[optB88-vdW] WMo3S8 [Pmm2], neutral Mo interstitial, 24-atom cell: net spin moment of the cell = 0.007 μB, largest spin moment on one atom = 0.003 μB
[GGA-PBE] Cu2Sb-type Mn₂As(001) surface, thickness t = 19.0 Å: magnetic moment = 1.71 μB per atom
[r²SCAN] GeSi₉C₄ [Cm], As_Si (site 4 of 9), 1 out of 18: substitution energy = 0.79 eV
[WC] Fe₂AlCo₃ [P-3m1]: magnetic moment = 1.63 μB per atom
[LAK] Sn₂Zr₂Se₅S₃, sheet (remark: doubtful: it includes the strain energy of another functional's geometry): formation energy = -0.91 eV per atom
[r²SCAN] Bi₂Pt [P31m], In_Bi (site 2 of 3), 1 out of 18: density of states within about 0.4 eV of the Fermi level = 0.389 states/eV per atom
[GGA-PBEsol] hexagonal BiNa₃(0001) surface [P6₃/mmc], thickness t = 11.2 Å: calculated band gap = 0.00 eV; vs measured: BiNa3 (P63/mmc): band gap 0.3 eV (film, 2 layers, 5 K, scanning tunnelling spectroscopy)
[HSE] SnPbTe₂(11-20) surface [R-3m], thickness t = 9.2 Å: electron affinity = 3.76 eV